cubic carbon (C) (Fd-3m, #227), uniaxially strained by +1.5% along [001] by DFT (r2SCAN) => average volume per atom 5.7 A^3/atom [experiment: unstrained C (Fd-3m): volume 5.67 Å³/atom (313 K, diffraction)]